Computed values

crystal	symmetry	case	functional	remark	highest optical phonon frequency at Γ [cm-1]	measured
Ga2Al5P4Sb3	R3m	-	DFT (PBEsol)	without LO-TO splitting	433	-
HgSe<sub>2</sub>Zr	R-3m	-	DFT (r2SCAN)	without LO-TO splitting	256	-
InZn<sub>3</sub>	I4/mmm	-	DFT (PBEsol)	without LO-TO splitting	161	-
Au<sub>2</sub>CuPt	Cmmm	-	hybrid DFT (HSE06)	without LO-TO splitting	192	-
Co<sub>2</sub>HfSi<sub>2</sub>	I4/mmm	sheared by +1.2% between the [100] and [001] axes	hybrid DFT (HSE06)	without LO-TO splitting	534	-
AgO<sub>4</sub>SbZn	I-4	-	MACE-MPA-0 (machine-learned potential)	without LO-TO splitting	708	-
PtTa	P4/nmm	+1.5% biaxial strain parallel to (100)	DFT (PBEsol)	without LO-TO splitting	179	-
double perovskite Ba<sub>2</sub>CdO<sub>6</sub>W	-	-	DFT (r2SCAN)	without LO-TO splitting	842	highest zone-centre phonon = 845 cm⁻¹ (powder, Raman)
Pb7SnTe8	P4/mmm	-	DFT (PBEsol)	without LO-TO splitting	102	-
Zn3Be3Se5Te	P3m1	-	PET-OMAD-S (machine-learned potential)	without LO-TO splitting	544	-
HgSc2Se2Te2	C2, monoclinic	(001) plane strained biaxially by +3%	DFT (r2SCAN)	without LO-TO splitting	271	-
AuPd<sub>2</sub>Pt	P4/mmm	-	PET-MAD-S 1.6 (machine-learned potential)	without LO-TO splitting	196	-
Hg<sub>2</sub>PbSeTe<sub>3</sub>Zn	Pmm2	in the ZnCdHg<sub>2</sub>SeTe<sub>3</sub> lattice	hybrid DFT (HSE06)	without LO-TO splitting	195	-
ordered Al<sub>0.5</sub>In<sub>0.5</sub>P<sub>0.75</sub>As<sub>0.25</sub>	P3m1	-	hybrid DFT (HSE06)	without LO-TO splitting	439	-
CrSc<sub>5</sub>	Cmmm	-	DFT (r2SCAN)	not the ground state; without LO-TO splitting	245	-
LaPt<sub>2</sub>TiZn	I-4m2	+1.5% biaxial strain parallel to (100)	SevenNet-l3i5 (machine-learned potential)	without LO-TO splitting	198	-
PdPt<sub>3</sub>	I4/mmm	+1.5% biaxial strain parallel to (001)	DFT (PBEsol)	without LO-TO splitting	207	-
stannite-type Ag<sub>2</sub>S<sub>4</sub>SnZn	-	-	DFT (LDA)	without LO-TO splitting	332	-
Cl<sub>6</sub>Cu<sub>2</sub>InTl	R-3	-	hybrid DFT (HSE06)	without LO-TO splitting	280	-
Nb3CoMo4	P4/mmm	-	MACE-MPA-0 (machine-learned potential)	without LO-TO splitting	242	-
BiO<sub>6</sub>ScSr<sub>2</sub>	I4/m	-	r2SCAN+D3(BJ)	without LO-TO splitting	733	-
Na<sub>2</sub>Pb<sub>2</sub>S<sub>3</sub>	C2/m	+1.5% [001] uniaxial strain, lateral dimensions fixed	DFT (PBEsol)	without LO-TO splitting	246	-
Al<sub>2</sub>GaP<sub>3</sub>	P3m1	P = 1.5 GPa	DFT (r2SCAN)	without LO-TO splitting	461	-
SrCaHf2N4	P4mm	-0.8% biaxial strain in the (001) plane	DFT (PBEsol)	without LO-TO splitting	737	-